First-principles data

| Compound | Symmetry | Case | Theory | Remark | Average volume per atom [Å³ per atom] | measured |
|---|---|---|---|---|---|---|
| SrCd2F6 | C2/m | - | r²SCAN | - | 17.3 | - |
| tetragonal Au₂Ni₆La₄SiGe₇ | I4̄2m | - | HSE | - | 17.7 | - |
| cubic Ba₂FePbO₆ (barium iron lead oxide) | Fm3̄m | at a pressure of 6 GPa | r²SCAN | not the ground state | 13.3 | - |
| rhombohedral Zr-Ir-Co compound Zr₂IrCo | R3̄m | - | r²SCAN | - | 17.3 | - |
| trigonal V₂TeSe₆ | P3̄1m | - | r2SCAN+D3(BJ) | - | 22.7 | - |
| Ta2MoMn | Fm-3m | - | LDA | - | 14.8 | - |
| orthorhombic CTe₂ | Cmce | - | r2SCAN+D3(BJ) | - | 34.2 | - |
| tetragonal Ni-Al compound Ni₂Al | I4/mmm | - | LDA | - | 10.9 | - |
| orthorhombic SiO₂ | P2₁2₁2₁ | +1% (001) biaxial strain | non-SCC DFTB (tight binding) | - | 13.8 | unstrained SiO2 (P212121): volume = 15.57 Å³/atom (diffraction) |
| trigonal Mg-Y-Sn compound Mg₂Y₃Sn | P3̄m1 | +2.4% (0001) biaxial strain | r²SCAN | - | 27.8 | - |
| Cd2Zn3S2Te3 | R3m | -1% biaxial strain in the (0001) plane | Stillinger-Weber (force field) | - | 26.4 | - |
| ZnP2 | R3m | - | rev-vdW-DF2 | - | 16.1 | ZnP2 (P41212): volume = 19.99 Å³/atom (diffraction) |
| tetragonal LiAuAl₂Se₄ (lithium gold aluminum selenide) | I4̄2m | - | PET-MAD-S 1.6 (machine-learned potential) | - | 23.5 | - |
| orthorhombic MgSiN₂ | Pna2₁ | under uniaxial strain of +1.6% in the [001] direction | PET-OMat-S (machine-learned potential) | - | 11.0 | - |
| cubic WO₃ (tungsten oxide) | Pm3̄m | at a pressure of 5 GPa | LDA | - | 13.3 | WO3 (P21/c) at ambient pressure: volume = 13.24 Å³/atom (diffraction) |
| stannite SnHgCu₂Te₄ | - | +3% (100) biaxial strain | GGA-PBEsol | - | 30.1 | - |
| rhombohedral RuCo₂Ni₂Si₁₀ (ruthenium cobalt nickel silicide) | R3m | at a pressure of 3 GPa | PET-OMat-S (machine-learned potential) | - | 13.2 | - |
| trigonal MgPbSnTe₃ (magnesium lead tin telluride) | P3m1 | under uniaxial strain of +3% in the [0001] direction | PET-OMat-S (machine-learned potential) | - | 32.0 | - |
| orthorhombic La-Ir-In compound LaIrIn₂ | Cmcm | - | r²SCAN | - | 24.5 | - |
| rock salt InAs | - | - | GFN1-xTB (tight binding) | - | 19.5 | InAs (F-43m): volume = 27.79 Å³/atom (diffraction) |
| monoclinic CdPO₂F | P2₁/m | - | r2SCAN+D3(BJ) | - | 14.1 | - |
| orthorhombic La-Mg-Ga compound LaMg₅Ga₂ | Immm | - | PET-OMAD-S (machine-learned potential) | - | 22.7 | - |
| tetragonal Pd-Cu compound Pd₅Cu₄ | I4/mmm | +2% (100) biaxial strain | PET-MAD-S 1.6 (machine-learned potential) | - | 13.8 | - |
| tetragonal Hg₂PoTe | P4/mmm | under uniaxial strain of +1% in the [110] direction | PET-MAD-S 1.6 (machine-learned potential) | - | 29.4 | - |